DFT results

PET-OMat-S (machine-learned potential) run on β-brass (CuZn) [Pm-3m] finished: bulk modulus B = 115 GPa [experiment: bulk modulus 116.2 GPa (from measured elastic constants)]
DFT-PBEsol run on ordered Ta0.5Nb0.5N [P-6m2], at 6 GPa finished: volume change = -1.630 %
DFT-PBEsol run on Fe2PtNi [R-3m] finished: atomic volume = 12.3 A^3/atom
DFT-r2SCAN run on TiW [Cmmm] finished: atomic volume = 16.0 A^3/atom
PET-OMat-S (machine-learned potential) run on NaCl-type CdTe finished: bulk modulus B = 42 GPa [experiment: bulk modulus 68.7 GPa (6-coordinate, high-pressure phase)]
PET-OMat-S (machine-learned potential) run on Pb2GaVO6 [P4/mmm] finished: atomic volume = 12.2 A^3/atom
DFT-r2SCAN run on YMnTeO6 [C2/c] finished: total magnetic moment per atom = 0.44 μB/atom
PET-OMAD-S (machine-learned potential) run on ordered W0.5Mo0.5N [P-3m1] finished: heat of formation = -0.51 eV per atom